Within HSE06, Ag3SO4F (No. 215) ((001) in-plane biaxial strain of -1.2%) is found to have a volume of 14 Å³ per atom. SrBi4O6Br2 (I4/mmm) was studied in r²SCAN, where its calculated band gap equals 0.0 eV. Within r²SCAN, HgIn4As4Se (No. 160) (under +0.75% shear between [0001] and [1-100]) is found to have a mean distance to the nearest neighbour of 2.623 Å, a shortest distance from As to its first shell of neighbours of 2.572 Å and a longest distance from As to its first shell of neighbours of 2.657 Å. Within PBEsol, Co3Zn2B2 (No. 65) (in the unit cell of Co3Al2B2) is found to have a mean distance to the nearest neighbour of 2.095 Å and a mean distance from the Zn site to its 14 nearest neighbours of 2.623 Å. Within HSE06, chalcopyrite cadmium germanium phosphide (No. 122) ((001) in-plane biaxial strain of +3%) is found to have a calculated band gap of 1.5 eV. Experiment gives unstrained CdGeP2 (chalcopyrite, I-42d) a band gap of 1.72 eV. BaCdBiBr (No. 129) was studied in PBEsol, where its formation energy equals -1.1 eV per atom. sodium niobium oxide (NaNbO3) (No. 99) was studied in RS-DDH, where its calculated smallest direct gap equals 4.346 eV. As measured, NaNbO3 (Pbcm) has a smallest direct gap of 4.45 eV (295 K, spectroscopic ellipsometry). Within r²SCAN+D3(BJ), tantalum diselenide (TaSe2) (No. 187) is found to have a density of states within about 0.4 eV of the Fermi level of 0.636 states/eV per atom. Within PBEsol, Hg3STe2 (No. 44) is found to have a bulk modulus of 46 GPa. Within PBEsol, ScY2Ga2N5 (Imm2) is found to have a calculated band gap of 1.0 eV. Within PET-MAD-S 1.6 (machine-learned potential), BeHg2Te2Se (No. 8) is found to have a formation energy of -0.2 eV per atom. Within r²SCAN, Li2HgBr4 (No. 40) is found to have a calculated band gap of 2.4 eV. Sn3SSe2Te3 (No. 156) was studied in r²SCAN+rVV10, where its formation energy equals -0.3 eV per atom. Within HSE06, Hf2RuAl3 (No. 194) (ε_[11-20] = +1.2%, uniaxial) is found to have a density of states within about 0.4 eV of the Fermi level of 0.538 states/eV per atom, an energy relative to the unstrained cell of 1.309 meV/atom and a uniaxial stress, positive in tension of 2.249 GPa. Within LDA, α-Ta3Ge (in the unit cell of Ta3Si) is found to have a density of states within about 0.4 eV of the Fermi level of 0.659 states/eV per atom. La4Os4AlGa (No. 5) was studied in r²SCAN, where its volume equals 23 Å³ per atom. Cu2CaGeS2Se2 (No. 5) was studied in HSE06, where its calculated band gap equals 2.2 eV. Within LDA (VWN), NbNi7 (No. 225) is found to have a density of states within about 0.2 eV of the Fermi level of 1.333 states/eV per atom and a largest spin moment on one atom of 0.000 μB. MgGe2 (No. 139) was studied in MS-B86bl, where its formation energy equals 0.0 eV per atom. In3AlGaPAs4 (No. 5) ((100) in-plane biaxial strain of -3%) was studied in HSE06 (remark: doubtful: the cell may not be fully relaxed), where its volume equals 25 Å³ per atom. Within r²SCAN, Be2Ag4SiGeS8 (No. 38) is found to have a calculated band gap of 1.3 eV. Within PBEsol, Fe4CoNi3 (No. 99) ((100) in-plane biaxial strain of +3%) (remark: doubtful) is found to have a magnetic moment of 1.7 μB per atom. Within PET-OMat-S (machine-learned potential), PrAgAl3 (No. 107) ((100) in-plane biaxial strain of -0.75%) is found to have an energy relative to the unstrained cell of 1.022 meV/atom and a mean in-plane stress, positive in tension of -1.052 GPa. Hg2Zn3Se4Te (R3m) was studied in SevenNet-l3i5 (machine-learned potential) (remark: without LO-TO splitting), where its highest zone-center phonon equals 200 cm⁻¹.